Computed values

Calculations on Rh2CsP2 (space group I4/mmm) with r2SCAN+rVV10 yield a volume of 21.9 A^3/atom. Calculations on AgLiO2 (space group I4122) with r2SCAN+rVV10 yield a volume of 11.4 A^3/atom. Calculations on CuPtCo2 (space group R-3m) with DFT (r2SCAN) yield a volume of 12.2 A^3/atom. Calculations on TlOBr (space group Pmmn) with HSE06+D3 yield a volume of 22.1 A^3/atom. With DFT (r2SCAN), we obtain for TaCeC2 (space group Pmmn) a volume of 15.2 A^3/atom. With DFT (r2SCAN), we obtain for ZnCuS2 (space group P3m1) a volume of 18.3 A^3/atom. Calculations on Ag2Ni3Ge (space group P-1) (spin polarization neglected) with r2SCAN+rVV10 yield a volume of 13.2 A^3/atom. With DFT (PBE), we obtain for ThPo (space group Pm-3m) a volume of 30.8 A^3/atom. With DFT (r2SCAN), we obtain for MgCs2H4 (space group I4/mmm) a volume of 19.6 A^3/atom. In the lab, MgCs2H4 (Pnma) shows a volume of 23.59 Å³/atom (diffraction). With DFT (r2SCAN), we obtain for CeCo2Ge2 (space group I4/mmm) (no spin) a volume of 16.0 A^3/atom. Calculations on ZrNF (space group P4/nmm) with r2SCAN+D4 yield a volume of 12.1 A^3/atom. With r2SCAN+rVV10, we obtain for SnLaTe3 (space group P4/nmm) a volume of 32.0 A^3/atom. Calculations on PbAl2S4 (space group Cccm) with DFT (r2SCAN) yield a volume of 23.4 A^3/atom. Calculations on ZrK2TeO6 (space group Fm-3m) with DFT (r2SCAN) yield a volume of 12.9 A^3/atom. With DFT (r2SCAN), we obtain for W2B4H (space group P3m1) (no spin) a volume of 8.5 A^3/atom. Calculations on Y2O5Se (space group P21/m) with r2SCAN+rVV10 yield a volume of 14.9 A^3/atom.